Simulation summary

PET-OMat-S (machine-learned potential) run on Sn4AsBr5 in #12 finished: energy of formation = -0.68 eV per atom
B1WC run on GaAl3As3Sb in P3m1 finished: calculated band gap = 0.98 eV
HSE06 hybrid DFT run on SrNbNO2 in #99, on the lattice of BaNbNO2 finished: calculated smallest direct gap = 3.102 eV [measured: unstrained SrNbNO2 (perovskite, I4/mcm): band gap = 1.8 eV (powder, UV-vis diffuse reflectance spectroscopy)]
r²SCAN+D3(BJ)-ATM run on In5Ga2P5As2 in R3m, at 1 GPa finished: calculated smallest direct gap = 0.622 eV
DFT (PBEsol) run on CsAgPbF6 in #149 finished: calculated band gap = 1.08 eV
r2SCAN meta-GGA run on Na2TaBiO6 in R3, +0.8% biaxial strain in the (0001) plane finished: volume = 12.5 Å³ per atom
SevenNet-0 (machine-learned potential) run on TiNi2 in Cmcm, +2% uniaxial strain along [010] finished: energy relative to the unstrained cell = 2.375 meV/atom, uniaxial stress, positive in tension = 3.059 GPa
r2SCAN meta-GGA run on TiAl5 in #167 finished: density = 3.172 g/cm³, mean distance to the nearest neighbour = 2.744 Å, lattice constant a = 4.980 Å, lattice constant c = 26.73 Å, mean distance from the Ti site to its 12 nearest neighbours = 2.821 Å
HSE06 hybrid DFT run on sodalite-type Ca4Al6O13 finished: calculated band gap = 5.54 eV
DFT (PBEsol) run on TaTe4 in #124, +3.38% shear strain between [110] and [001] (remark: without LO-TO splitting) finished: top optical phonon = 182 cm⁻¹
DFT-LDA run on NbZr3C4 in #47, on the lattice of NbTi3C4 finished: density of states within about 0.2 eV of the Fermi level = 0.233 states/eV per atom
DFT (PBEsol) run on RuCuGaAl in #216 finished: energy of formation = -0.28 eV per atom